DFT results

1. 3R-niobium disulfide, 2D sheet, 3 monolayers: DFT-LDA electronic DOS in a window of about ±0.2 eV centered on the Fermi energy 0.919 states/eV per atom
2. ordered CuIn0.5Al0.5O2 (#12), (010) slab, 7.6-Å-thick slab: vdW-DF-C09 (remark: doubtful: it includes the strain energy of another functional's geometry) surface energy σ 1.29 J/m²
3. zinc-blende cadmium selenide: HSE06@PBE theoretical energy band gap 1.37 eV; vs measured: band gap 1.7 eV (zincblende, 300 K)
4. rock-salt niobium monocarbide, (110) slab, 11.0-Å-thick slab: r²SCAN surface energy σ 3.19 J/m²; vs measured: NbC (Fm-3m): mean surface energy 2.35 J/m²
5. zinc selenide, (10-10)-oriented film, ~10 Å thick: GGA-PBE E_vac − E_VBM 5.69 eV
6. hexagonal GaInO3, (10-10) slab, 11.4-Å-thick slab: HSE06@PBE theoretical smallest direct gap 2.859 eV; vs measured: bulk GaInO3 (β-Ga2O3 type, C2/m): band gap 3.3 eV (approximate)
7. SnSb2Te4, 2D sheet: PBE+D3 E_vac − E_VBM 4.62 eV
8. L12 NiFe3, (111) slab, 8.0-Å-thick slab: vdW-DF electronic DOS in a window of about ±0.2 eV centered on the Fermi energy 1.143 states/eV per atom, spin polarization near the Fermi level -51.63 %, maximum site-projected spin moment 2.713 μ_B
9. Ge3Si2C (#8), Ga_{Ge} (next to 1 C), 1/18 substitution: PET-MAD-S 1.6 (machine-learned potential) substitution energy -0.35 eV
10. ordered Sc0.8In0.2N (#87), (001) slab, 6.8-Å-thick slab: GGA-PBE (remark: doubtful: it includes the strain energy of another functional's geometry) surface energy σ 1.01 J/m²
11. hcp silver: DFT-LDA atomic volume 16.1 Å³ per atom; vs measured: volume 17.81 Å³/atom (diffraction)
12. 2H-VTe2 (P63/mmc): rev-vdW-DF2 DOS at the Fermi level 0.369 states/eV per atom, spin polarization near the Fermi level -49.32 %, maximum site-projected spin moment 0.866 μ_B
13. BiSbS2I2 (Pmc21): DFT-LDA theoretical energy band gap 1.46 eV
14. Nb5C2N3 (#187), neutral N_{C}, 40-atom supercell, referenced to the pure elements: GGA-PBEsol formation enthalpy -2.35 eV
15. SnCu2Ag (#11): revPBE electronic DOS in a window of about ±0.2 eV centered on the Fermi energy 0.284 states/eV per atom
16. kyanite (Al2SiO5), Sn_{Al} (site 2 of 4), 1/8 substitution: r2SCAN+rVV10 theoretical widest gap in the density of states around EF 3.765 eV, theoretical E_gap (HOMO-LUMO) 0.000 eV; vs measured: undoped Al2SiO5 (kyanite, P-1): band gap 9.4 eV (300 K, normal-incidence specular reflectance)
17. ZrRuN2 (R-3m), (11-20) surface, 6.6 Å film: GGA-PBEsol work function Φ 4.04 eV
18. Zn2SeTe (P3m1): HSE06@PBE theoretical smallest direct gap 1.230 eV; vs measured: ZnSe0.5Te0.5 (alloy, F-43m): band gap 2.3 eV
19. Cd2SSe (R3m), (11-20) surface, 4.2 Å film: PBE+D4 (remark: doubtful: it includes the strain energy of another functional's geometry) surface energy σ 0.42 J/m²
20. lead(II) fluoride (#92), (001) slab, 12.1-Å-thick slab: GGA-PBEsol EA 2.31 eV
21. Mo4SSeTe6 (P3m1), neutral Mo vacancy (site 2 of 4), 36-atom cell: r2SCAN+rVV10 (remark: doubtful: the moment doesn't fit the electron count, so bands are partly filled on this k-mesh) total magnetization of the cell 0.507 μ_B, maximum site-projected spin moment 0.049 μ_B
22. Mo3TaSe5S3, 2D sheet: r²SCAN (remark: doubtful) work function Φ 5.65 eV
23. Sn2GeSi3N8 (Pm): HSE06@PBE theoretical energy band gap 3.17 eV
24. SnGe2 (#12), (001) slab, 16.2 Å thick hydrogen-passivated film: GGA-PBEsol EA 4.25 eV